DFT results

* CdSiO3 (cadmium metasilicate) [No. 167]: r2SCAN atomic volume 9.2 Å³ per atom [experiment: CdSiO3 (P21/c): volume = 12.62 Å³/atom (293 K, diffraction)]
* osmium oxide Os9O10 [No. 2]: PBEsol atomic volume 11.3 Å³ per atom
* Mo2HfSi2C5 [No. 156]: OFR2 E_form 0.03 eV per atom
* MnFe4Pt3 [Pm], +2% biaxial strain in the (001) plane: HSE06 net magnetization 0.00 μ_B/atom
* LaFeO3 (lanthanum iron oxide) [No. 74], -0.8% biaxial strain in the (001) plane: SevenNet-l3i5 (machine-learned potential) atomic volume 12.4 Å³ per atom [experiment: unstrained LaFeO3 (Pnma): volume = 12.10 Å³/atom (50 K, diffraction)]
* PbFBr [No. 63], started as P21/m: rVV10 atomic volume 27.2 Å³ per atom [experiment: PbFBr (P4/nmm): volume = 22.10 Å³/atom (diffraction)]
* C7H3F2N [P21/m], at 4 GPa: HSE06+D3(BJ) calculated band gap 4.07 eV
* CuNiPdY3Si3 [No. 174]: SevenNet-0 (machine-learned potential) Hill shear modulus 18.64 GPa, Young's modulus E in the Hill approximation 52.60 GPa, elastic stiffness coefficient c11 112.8 GPa, elastic stiffness coefficient c12 86.59 GPa, elastic stiffness coefficient c13 91.57 GPa, elastic stiffness coefficient c33 127.3 GPa
* WMoO6 [R3m], -1.5% biaxial strain in the (0001) plane: HSE06 calculated band gap 3.29 eV
* potassium aluminum gallium selenide K2AlGaSe4 [No. 5], C2 order with 33% unlike pairs: r²SCAN-L (remark: doubtful: it includes the strain energy of another functional's geometry) energy relative to the C2 ordering with 100% unlike pairs -1.263 meV/atom
* intermetallic NbCo3 [No. 139], at 6 GPa: PBEsol unit cell dimension a 3.568 Å, unit-cell edge length c 7.174 Å, theoretical density 9.805 g/cm^3, average nearest-neighbor distance 2.523 Å, minimum first-shell distance around Nb 2.523 Å, maximum distance from Nb to its first-shell neighbors 2.530 Å
* indium lead molybdenum oxide In2PbMo2O8 [No. 166]: AM05 (remark: doubtful) effective mass of electrons 1.81 m_0